Simulation summary

Crystal  Space group  System  lab value  Method  Result
CoNiB  Fmmm  (110) slab, film thickness 7.1 Å  -  DFT-PBEsol  magnetization M 0.32 μB/atom
AuGa2  Fm-3m  -  volume 18.57 Å³/atom (diffraction)  PET-OMAD-S (machine-learned potential)  cell volume per atom 18.7 Å^3/atom
NaLaZn4P4  P2/m  -  -  PET-MAD-S 1.6 (machine-learned potential)  cell volume per atom 19.6 Å^3/atom
NaTlO2  R-3m  -  -  HSE06@PBE  theoretical max. energy gap near EF 1.778 eV; theoretical energy of the lowest unoccupied state relative to the highest occupied state 1.778 eV
Ge5Si7  Cm  neutral Si vacancy (site 2 of 7), 36-atom cell, Ge-rich growth conditions  -  DFT-PBEsol  defect formation energy 2.99 eV
InC  P63/mmc  (0001) surface, 5.0 Å film  -  PET-MAD-S 1.6 (machine-learned potential)  surface energy σ 0.60 J m⁻²
MgZnSi2O6  R3  -  -  DFT-PBEsol  CBM effective mass 0.38 m_0
B1 ScN  -  (110) slab, film thickness 12.8 Å  -  CHGNet 0.3.0 (machine-learned potential)  surface energy σ 1.51 J m⁻²